PBE gives LiCoO2 in P4/mmm a V/N of 8 Å3/atom. In the lab, LiCoO2 (R-3m) shows a volume of 8.06 Å³/atom (diffraction).

LDA gives ordered NiS<sub>0.5</sub>Se<sub>0.5</sub> in #99 a formation energy from the elements of -0.3 eV/atom.

rev-vdW-DF2 predicts that ordered WS<sub>0.25</sub>Te<sub>1.75</sub> in #6 has a density ρ of 9.336 g/cm³, an average distance from each atom to its closest neighbor of 2.656 Å, a unit-cell edge length a of 6.033 Å, a lattice parameter b of 3.487 Å, a lattice parameter c of 14.04 Å and an angle β between the conventional lattice vectors a and c of 90.09 deg.

PBE+D3(BJ) gives V2Sn2S7Se in P3m1 (-2% uniaxial strain along [11-20]) a mean ε<sub>trans</sub> of 0.697 %.

PBE gives MnZnS<sub>2</sub> in #8 (biaxial ε<sub>∥</sub> = -0.5%, (001) plane) a V/N of 20 Å3/atom.

LDA gives Ag6AlBi in Pmm2, no. 25 a V/N of 17 Å3/atom.

PBEsol gives In3AlP2As2 in Cm a calculated band gap of 0.6 eV.

LDA predicts that ordered Cd<sub>0.5</sub>Zn<sub>0.5</sub>WO<sub>4</sub> in #3 (uniaxially strained by +3% along [010]) has a V/N of 12 Å3/atom.

PET-OMat-S (machine-learned potential) gives Pd2Au3In2Si3 in P2/m a V/N of 18 Å3/atom.

HSE06@PBE gives Cs<sub>2</sub>Zn<sub>3</sub>N<sub>2</sub>Te in #191 a calculated band gap of 1.3 eV.

PBE predicts that HfW<sub>2</sub>N<sub>3</sub> in #164 has a density ρ of 15.17 g/cm³, an average distance from each atom to its closest neighbor of 2.184 Å, a unit-cell edge length a of 3.079 Å, a lattice parameter c of 7.842 Å and an average of the 6 shortest interatomic distances from the W site of 2.210 Å.

HSE06 gives a 2D sheet of ordered Zr<sub>0.5</sub>Ti<sub>0.5</sub>SnTe<sub>4</sub> a calculated band gap of 0.0 eV.

PW91 gives B<sub>2</sub>NP in #115 (remark: without LO-TO splitting) a top zone-centre optical mode of 911 cm-1.

SevenNet-0 (machine-learned potential) gives Zr6CoGa2 in P-62m a V/N of 20 Å3/atom.

PBE predicts that Sc<sub>2</sub>Ni<sub>2</sub>Al in #127 has a highest spin magnetic moment among all atomic sites of 0.000 μ_B.

LAK predicts that MnFePtPd9 in P3m1 has a magnetic moment of 0.9 μB/atom.

PBEsol predicts that AgGaOS in #25 has a V/N of 17 Å3/atom.

r2SCAN predicts that Na<sub>2</sub>BiSbO<sub>6</sub> in #146 (biaxial ε<sub>∥</sub> = -0.5%, (0001) plane) has an ε<sub>⊥</sub> (normal to the (0001) plane) of 0.332 %.

PBE predicts that CsSnIBr<sub>2</sub> perovskite in #123 (uniaxially strained by +2% along [110]) has a V/N of 44 Å3/atom.

Stillinger-Weber (force field) predicts that a sheet of WTe2 (-1.6% uniaxial strain in its plane, at right angles to a shortest lattice vector) (remark: without LO-TO splitting) has a top zone-centre optical mode of 264 cm-1.

PBE gives Fe<sub>7</sub>Ni in #65 a magnetic moment of 2.2 μB/atom.

PBE+U predicts that Sr<sub>3</sub>DyMn<sub>2</sub>O<sub>8</sub> in #38 has a V/N of 13 Å3/atom.

r2SCAN gives SnWO<sub>5</sub> in #26 (uniaxially strained by -2% along [001]) a calculated direct gap E<sub>g</sub>,dir of 2.024 eV.

PBE predicts that TiHI in #194 has a magnetic moment of 0.7 μB/atom.